Computed values

Crystal  Space group  Case  Theory  Remark  Result  observed
Na (elemental sodium)  Im-3m  -  r²SCAN+D3(BJ)  -  DOS within ~0.2 eV of E_F 0.432 states/eV per atom; mean Fermi velocity ⟨v_F⟩ 11.29 10⁵ m/s; arithmetic mean of the Voigt and Reuss shear moduli 3.02 GPa; polycrystalline Young's modulus (Hill) 8.07 GPa; C11 9.23 GPa; C12 7.57 GPa  shear modulus = 2.53 GPa (bcc, 298 K), Young's modulus = 6.79 GPa (bcc), C11 = 7.4 GPa (bcc, single crystal, 300 K, adiabatic), C12 = 6.33 GPa (single crystal, 298 K)
WTi2ZrN4  P2/m  -  DFT-PBEsol  -  mean W-site bond distance (CN = 6) 2.190 angstrom  -
BiSb3SeTe5  Cm  (001) plane strained biaxially by -2%  PBEsol+D3(BJ)  -  computed minimum direct band gap 0.204 eV  -
trigonal tellurium  -  -  DFT-PBEsol  -  C44 45.74 GPa; VRH Poisson's ratio 0.234; polycrystalline longitudinal sound velocity 3.195 km s⁻¹; aggregate shear-wave velocity V_S 1.883 km s⁻¹; elastic Debye temperature θ_D 195.5 K  C44 = 31.2 GPa (trigonal, single crystal, constant electric field), Poisson's ratio = 0.33 (hexagonal), longitudinal speed of sound = 2610 m/s, or 2.61 km/s (hexagonal, 293 K), transverse speed of sound = 1.41 km/s (polycrystal, 98% dense, ultrasonic pulse-echo), Debye temperature = 153 K (trigonal)
titanium niobium carbide (TiNbC2)  P4/mmm  (001) plane strained biaxially by +3%  PBE+SOC  -  DOS within ~0.2 eV of E_F 0.342 states/eV per atom; mean Fermi velocity ⟨v_F⟩ 6.221 10⁵ m/s  -
intermetallic MnZn4  Im-3m  [001] axis strained uniaxially by +2%  LDA (VWN)  not the ground state  magnetic moment 0.00 μB/atom  -
InTe (indium(II) telluride)  -  two-dimensional crystal, using the InSe cell parameters  HSE06@PBE  -  electron affinity (EA) 3.53 eV  -
calcium indium oxide (Ca2In2O5)  C2/c  -  DFT (r2SCAN)  -  polycrystalline longitudinal sound velocity 5.937 km s⁻¹; aggregate shear-wave velocity V_S 3.122 km s⁻¹; elastic Debye temperature θ_D 434.5 K  -
gallium bismuth oxide (GaBiO4)  P3_121  -  SevenNet-0 (machine-learned potential)  -  V/N 16.1 A^3/atom  -
ordered Zn0.5Cd0.5Se0.75Te0.25  Pmm2  -  DFT-PBE  -  softest optical mode frequency at q = 0 (negative if unstable) 37.78 1/cm  -
SnTe2 (tin ditelluride)  Fd-3m  (001) plane strained biaxially by +1.5%  PBE+D3(BJ)  doubtful  energy relative to the unstrained structure 1.056 meV/atom  -
intermetallic TiTaRu2  P4/mmm  -  DFT-PBE  -  compression modulus 232 GPa  -
TiAgAl  P3m1  on the lattice of TiCuAl  DFT-PBE  -  nearest-neighbor distance averaged over all atoms 2.717 angstrom; mean Ag-site bond distance (CN = 12) 2.779 angstrom  -
barium scandium tantalum oxide (Ba2ScTaO6)  Pmm2  -  MACE-MPA-0 (machine-learned potential)  -  V/N 14.5 A^3/atom  -
ZrS2 (zirconium disulphide)  P2_1/c  (010) plane strained biaxially by +0.8%  PET-OMAD-S (machine-learned potential)  -  V/N 20.0 A^3/atom  -
pyrite-type palladium diselenide  -  -  DFT-PBE  -  lattice constant a 6.268 angstrom; theoretical density 7.129 g/cm³; nearest-neighbor distance averaged over all atoms 2.500 angstrom  PdSe2 (distorted pyrite-type orthorhombic, Pbca): density = 6.77 g/cm³